Simulation summary

Ag2HgCl3I [P1] / r²SCAN / a-axis lattice constant: 5.907 angstrom / cell parameter along the b axis: 5.950 angstrom / cell length c: 7.241 angstrom / volumetric mass density: 4.973 g/cm^3 / mean nearest-neighbor separation: 2.573 angstrom
BiSbTe3 [P21/m] / HSE / a-axis lattice constant: 7.556 angstrom / cell parameter along the b axis: 4.311 angstrom / cell length c: 11.46 angstrom / volumetric mass density: 6.480 g/cm^3 / mean nearest-neighbor separation: 2.985 angstrom / angle β between the conventional lattice vectors a and c: 101.6 degrees
La3ScS (lanthanum scandium sulfide) [Pm-3m] / r²SCAN / a-axis lattice constant: 5.578 angstrom / volumetric mass density: 4.724 g/cm^3 / mean nearest-neighbor separation: 3.020 angstrom / average distance d_avg from S to the 6 nearest atoms: 2.789 angstrom
Ca5B3O9F [Cm], +1.5% uniaxial strain along [010] / r²SCAN / a-axis lattice constant: 8.084 angstrom / cell parameter along the b axis: 16.28 angstrom / cell length c: 3.522 angstrom / volumetric mass density: 2.886 g/cm^3 / mean nearest-neighbor separation: 1.688 angstrom / minimum first-shell distance around F: 2.356 angstrom; vs observed: Ca5B3O9F (Cm): a = 8.129, b = 16.051, c = 3.539 Å (diffraction structure determination, on the paper's own axes)